Simulation summary

monoclinic AsBiS3Sb2Te3 (space group No. 6) by MN12-SX (remark: doubtful) -> onset of strong absorption (10 per μm) 1.349 eV
monoclinic AgInSn2Te4 (space group No. 10) by PET-OMAD-S (machine-learned potential) -> volume 28.3 Å³/atom
orthorhombic Cu5Rh (space group No. 38) by LDA (VWN) -> density of states within about 0.2 eV of the Fermi level 0.614 states/eV per atom
trigonal Ba3FeMn2O9 (space group No. 156) by GGA-PBEsol -> density of states within about 0.4 eV of the Fermi level 0.409 states/eV per atom, spin polarisation near the Fermi level 34.21 %, largest spin moment on one atom 3.046 μB
V2Al (space group I4/mmm) by GGA-PBEsol -> lattice constant a 3.091 Å, lattice constant c 8.677 Å, density 5.162 g/cm³, mean distance to the nearest neighbour 2.547 Å, shortest distance from V to another atom 2.467 Å
LiF2H (space group R-3m) by GGA-PBEsol -> static dielectric constant 7.3
rhombohedral F6HgSn (space group No. 148), on the lattice of HgVF6 by QSGW -> computed smallest direct gap 7.505 eV
orthorhombic In5N2Sb3 (space group No. 44) by PET-OMat-S (machine-learned potential) (remark: doubtful: it relaxed to a cell whose proportions differ from the given one's by over 8%; without LO-TO splitting) -> highest zone-center phonon 521 cm-1
ilmenite AgO3Sb (space group No. 148) by HSE -> computed band gap 1.75 eV [experiment: optical gap = 2.5 eV (at room temperature, by spectroscopic ellipsometry, on a pressed pellet)]
rhombohedral AsIn2Sb (space group No. 160) by SevenNet-l3i5 (machine-learned potential) -> formation energy -0.16 eV/atom
rhombohedral CdGeMn2O6 (space group No. 146) by PET-OMat-S (machine-learned potential) -> bulk modulus 144 GPa
tetragonal Bi4Pt4Ti3 (space group No. 121) by WC -> electron effective mass 0.39 m_e
AuAlS2 (space group P42/m) by LDA (remark: doubtful: it relaxed to a cell whose proportions differ from the given one's by over 8%) -> bulk modulus 27 GPa
Mg2TeCl2 (space group P-3m1) by r2SCAN+D3(BJ) -> density 3.445 g/cm³, mean distance to the nearest neighbour 2.638 Å, lattice constant a 3.911 Å, lattice constant c 8.992 Å, mean distance from the Mg site to its 7 nearest neighbours 2.898 Å
tetragonal Ba2F2HgSe2 (space group No. 115) by WC -> hole mass (harmonic mean over directions) 0.635 m_e, shear modulus (Hill average) 23.76 GPa, Young's modulus (Hill average) 61.43 GPa, elastic constant C11 91.98 GPa, elastic constant C12 26.72 GPa
rhombohedral N5SiZr4 (space group No. 166) by r²SCAN -> volume 11.3 Å³/atom